- H4MgCdO4, sheet, +2% biaxial strain in its plane: LDA CBM depth below vacuum 1.9 eV
- AgSrAs [P42/mmc]: GGA-PBEsol ρ 4.848 g/cm3, ⟨d_NN⟩ 2.646 Å, lattice constant a 4.809 Å, c lattice constant 8.009 Å, mean Sr-site bond distance (CN = 4) 3.129 Å
- MnTe [#225]: rVV10 (remark: not the ground state) theoretical band gap 0.0 eV; vs experiment: MnTe (NiAs type, P63/mmc): band gap 1.3 eV
- InGa2Sb2As [#44]: GGA-PBEsol minimum optical phonon frequency ω_min at the Γ point (imaginary modes negative) 51.33 cm-1
- c-BP: HSE theoretical band gap 2.0 eV; vs experiment: band gap 2.0 eV (300 K)
- In2GaAl3N6 [#8], uniaxial strain ∥ [100]: +1.2%: PET-MAD-S 1.6+D3(BJ) (machine-learned potential) V/N 12 Å3/atom
- NaLiTaNbO6 [#146], (0001)-plane biaxial strain: -0.75%: GGA-PBEsol directionally averaged hole effective mass (harmonic mean) 2.286 m_e, energy difference ΔE with respect to the unstrained lattice 1.040 meV per atom, mean in-plane normal stress in the tension-positive convention -1.649 GPa
- Bi2Sb [#12], uniaxial strain ∥ [001]: +1%: GGA-PBEsol first-shell Sb bond distance (max.) 3.356 Å, average transverse strain -0.439 %
- rock-salt InSe [Fm-3m]: r²SCAN (remark: doubtful: it includes the strain energy of another functional's geometry) energy relative to the P-6m2 phase 126.6 meV per atom
- Sn2Ge5Si5 [#156]: LDA (remark: doubtful: so small a gap may close between the k-points) theoretical band gap 0.0 eV
- La2RuAlO6 [#123]: GGA-PBEsol D(E) averaged from about 0.2 eV below to about 0.2 eV above E_F 0.286 states/eV per atom
- Nb3SnS8 [Imm2]: r²SCAN+D3(BJ)-ATM V/N 21 Å3/atom
- MnFe2Al [I4/mmm], at 12 GPa: GGA-PBEsol maximum site-projected spin moment 2.047 μ_B
- Pt3PdSi4 [#6], in the unit cell of Pt3NiSi4: LDA theoretical band gap 0.0 eV
- Cu2AsBr [#156]: rSCAN (remark: doubtful: it includes the strain energy of another functional's geometry) formation energy from the elements -0.1 eV per atom
- CdPbAs2 [P-4m2]: GGA-PBE bulk elastic modulus 42 GPa
- ordered Ga0.5Al0.5Sb [#160], -4.5% strain along [11-20], no Poisson relaxation: GGA-PBEsol (remark: doubtful: the gap is so narrow that the bands may be inverted) directionally averaged hole effective mass (harmonic mean) 0.082 m_e
- Zr4Co7Ge6 [#229], uniaxial strain ∥ [001]: -3%: MACE-MPA-0 (machine-learned potential) energy difference ΔE with respect to the unstrained lattice 8.850 meV per atom, uniaxial stress (tension positive) -6.456 GPa
- rocksalt PbSe [#225]: GW (G₀W₀@PBE) theoretical band gap 0.6 eV; vs experiment: band gap 0.27 eV (approximate)
- BiSc3N4 [#12]: PET-OMAD-S (machine-learned potential) bulk elastic modulus 169 GPa
- AuCu2Bi3 [P-3m1]: LAK theoretical band gap 0.0 eV
- Na2SrTa2Te7 [#139]: GGA-PBEsol D(E) averaged from about 0.4 eV below to about 0.4 eV above E_F 0.578 states/eV per atom
- InS, sheet, -0.75% biaxial strain in its plane: PET-OMat-S (machine-learned potential) (remark: without LO-TO splitting) maximum zone-center phonon frequency (no LO-TO splitting) 279 cm-1
- HfWGeSiO8 [#2]: LDA theoretical band gap 0.0 eV
- Ge2WCrTe6, 2D form, +4.8% in-plane biaxial strain: PW91 total magnetic moment per atom 0.3 μB/atom
- NiO, 2D form, -1.5% in-plane biaxial strain: HSE03 (remark: doubtful: the cells may be in different spin or electronic states, so their differences needn't come from the stated change) total magnetic moment per atom 0.0 μB/atom
- K2NiF4-type Sr2SnO4 [#139], (110)-plane biaxial strain: +1.6%: PET-OMAD-S (machine-learned potential) energy difference ΔE with respect to the unstrained lattice 4.993 meV per atom, mean in-plane normal stress in the tension-positive convention 3.318 GPa
- FeNiSi2 [Pmn21]: GGA-PBEsol (remark: doubtful) D(E) averaged from about 0.2 eV below to about 0.2 eV above E_F 0.156 states/eV per atom
- ordered InTe0.5Se0.5 [#160]: PBE+D3(BJ) V/N 32 Å3/atom
- ordered CdS0.5Te0.5 [#156], P3m1 configuration, 12% heteroatomic pairs: PET-MAD-S 1.6 (machine-learned potential) energy relative to the P3m1 ordering with 25% unlike pairs -3.929 meV per atom
- CoNiSbI [#156]: PW91 total magnetic moment per atom 0.6 μB/atom
- Co2NiSi6 [Immm], +1% uniaxial strain along [001]: MACE-MPA-0 (machine-learned potential) V/N 13 Å3/atom